Simulation summary

Ti4IrNi3 (R-3m) (-0.8% biaxial strain in the (0001) plane) was studied in r2SCAN+rVV10, where its V/N equals 13.5 Å^3/atom.
LuNbO4 (I4_1/amd) was studied in DFT (r2SCAN), where its V/N equals 14.1 Å^3/atom.
Within SevenNet-l3i5 (machine-learned potential), Zr4Co2NiZn (R-3m) is found to have a V/N of 16.8 Å^3/atom.
Within DFT (r2SCAN), ordered Ge1.5Si1.5N4 (R3) is found to have a V/N of 10.4 Å^3/atom.
TlGeS3 (P-31m) was studied in r2SCAN+rVV10, where its V/N equals 23.4 Å^3/atom.
Within r2SCAN+D3(BJ), In5Ga3Se7S (P3m1) (+0.8% biaxial strain in the (0001) plane) is found to have a V/N of 27.5 Å^3/atom.
Experimentally, K2UF6 (P-62m) has a volume of 15.49 Å³/atom (diffraction). K2UF6 (P-62m) was studied in DFT (r2SCAN), where its V/N equals 15.3 Å^3/atom.
ordered Si0.375Ge0.625 (P-43m) was studied in DFT (r2SCAN), where its V/N equals 21.7 Å^3/atom.
Within DFT (r2SCAN), Cu2CrSiSe4 (Pmn2_1) is found to have a V/N of 21.5 Å^3/atom.
Within DFT-PBEsol, Mn6Fe3Co2Ni (Cc) is found to have a V/N of 10.1 Å^3/atom.
Within rMS-RPBEl, Cd2Hg2STe3 (P3m1) (+1% (0001) biaxial strain) is found to have a V/N of 33.9 Å^3/atom.
Au3Cu7 (C2/m) was studied in DFT-PBEsol, where its V/N equals 13.1 Å^3/atom.